{"compound": "HgBrCl", "space_group": "Cmc21", "method": "r²SCAN+rVV10", "cell volume per atom [A^3/atom]": 29.5}
{"compound": "Na2PdP2", "space_group": "Pbca", "method": "r²SCAN+rVV10", "cell volume per atom [A^3/atom]": 17.8}
{"compound": "KLaAlF7", "space_group": "C2/m", "method": "r²SCANh", "cell volume per atom [A^3/atom]": 13.8}
{"compound": "TiFe3Co4", "space_group": "Im-3m", "method": "DFT (r2SCAN)", "cell volume per atom [A^3/atom]": 11.8}
{"compound": "Rb2ScSbSe4", "space_group": "P2/m", "method": "r²SCAN+rVV10", "cell volume per atom [A^3/atom]": 28.8}
{"compound": "Ca2Y3Ni3Si7", "space_group": "Amm2", "method": "DFT (r2SCAN)", "cell volume per atom [A^3/atom]": 18.8}
{"compound": "Cs2PtIrO4", "space_group": "Amm2", "method": "DFT (r2SCAN)", "cell volume per atom [A^3/atom]": 24.9}
{"compound": "BaMgSn5", "space_group": "Cc", "method": "DFT-PBE", "cell volume per atom [A^3/atom]": 36.0}
{"compound": "Sc2ZrCl4", "space_group": "Cm", "method": "DFT (r2SCAN)", "cell volume per atom [A^3/atom]": 24.6}
{"compound": "cobalt diboride", "space_group": "P6/mmm", "method": "DFT (r2SCAN)", "cell volume per atom [A^3/atom]": 7.4}
{"compound": "SrAgP", "space_group": "P63/mmc", "method": "DFT-PBEsol", "cell volume per atom [A^3/atom]": 22.5, "measured": "volume = 23.09 Å³/atom (diffraction)"}
{"compound": "Hf2V3Cr", "space_group": "R-3m", "method": "DFT-PBE", "cell volume per atom [A^3/atom]": 16.0}
{"compound": "CdMnRhO4", "space_group": "Imma", "method": "DFT (r2SCAN)", "cell volume per atom [A^3/atom]": 11.9}
{"compound": "LiNiMnO4", "space_group": "Imma", "method": "DFT (r2SCAN)", "cell volume per atom [A^3/atom]": 9.4}
{"compound": "HfAuAl", "space_group": "R3m", "method": "DFT (r2SCAN)", "cell volume per atom [A^3/atom]": 18.7}
{"compound": "Rb4NaCr3F12", "space_group": "I41md", "method": "r²SCAN+U", "cell volume per atom [A^3/atom]": 15.0}
{"compound": "ZrGeTe", "space_group": "P4/nmm", "system": "NSP calculation", "method": "DFT-PBE", "cell volume per atom [A^3/atom]": 22.9, "measured": "ZrGeTe (P4/nmm): volume = 21.42 Å³/atom (diffraction)"}
{"compound": "Na2IrH7", "space_group": "Imm2", "method": "DFT (r2SCAN)", "cell volume per atom [A^3/atom]": 10.5}
{"compound": "Ba2MgGe2O7", "space_group": "P-421m", "method": "DFT (r2SCAN)", "cell volume per atom [A^3/atom]": 16.3}
{"compound": "C14 ZrFe2", "space_group": "P63/mmc", "method": "DFT (r2SCAN)", "cell volume per atom [A^3/atom]": 15.0, "measured": "ZrFe2 (Fd-3m): volume = 14.83 Å³/atom (diffraction)"}
{"compound": "KAcSiS4", "space_group": "P21/m", "method": "HSEsol", "cell volume per atom [A^3/atom]": 26.4}
{"compound": "Lu2CuTiO6", "space_group": "P21/c", "method": "r²SCAN+U", "cell volume per atom [A^3/atom]": 11.1}
{"compound": "RbLuSe2", "space_group": "R-3m", "method": "r²SCAN+rVV10", "cell volume per atom [A^3/atom]": 28.9, "measured": "volume = 29.06 Å³/atom (153 K, diffraction)"}
{"compound": "CrGe3Te2", "space_group": "R-3m", "method": "r²SCAN+rVV10", "cell volume per atom [A^3/atom]": 25.0}